Computed values

Calculations on K2Na2Mg3ZnP4 [Fmm2] with DFT (PBEsol) yield a volume of 22 Å^3/atom.
Calculations on Bi4TeSe5 [Cm, #8] with BEEF-vdW yield a volume of 33 Å^3/atom.
Calculations on Mn2GeTe4 [I-42m, #121] with r2SCAN meta-GGA (remark: doubtful: it relaxed to a cell whose proportions differ from the given one's by over 8%) yield a volume of 33 Å^3/atom.
With CHGNet 0.3.0+D3(BJ) (machine-learned potential), we obtain for Sr2CoZnO2Se2 [P3m1, #156] (-1.5% uniaxial strain along [11-20]) (remark: not the ground state) a volume of 20 Å^3/atom.
Calculations on SrMgAu2Sn [I-4m2, #119] with r2SCAN meta-GGA yield a volume of 24 Å^3/atom.
With HSE12, we obtain for MoB [I41/amd] a volume of 10 Å^3/atom. In the lab, MoB (I41/amd) shows a volume of 10.23 Å³/atom (diffraction).
With r2SCAN meta-GGA, we obtain for L12 TiRh3 (+3% uniaxial strain along [111]) a volume of 14 Å^3/atom. When unstrained TiRh3 (Pm-3m) is measured, the volume is 13.96 Å³/atom (diffraction).
With rev-vdW-DF2, we obtain for TiVSi2 [Immm] a volume of 14 Å^3/atom.